First-principles data

compound; space group; theory; result; measured
cesium sodium rhenium hydride (CsNaReH9); Pnma; r2SCAN shifted to the HSE06 gap; "a-axis refractive index at 589 nm 1.80; refractive index at 589 nm for light polarized along b 1.79; refractive index n_c at 589 nm 1.79"; -
barium molybdate (BaMoO4); P2_1/m; r2SCAN meta-GGA; "calculated logarithmic volume derivative of the minimum direct bandgap 1.66 eV; bulk modulus −V(∂P/∂V) 29.6 GPa"; BaMoO4 (scheelite, I41/a): bulk modulus 56 GPa (high-pressure synchrotron powder X-ray diffraction)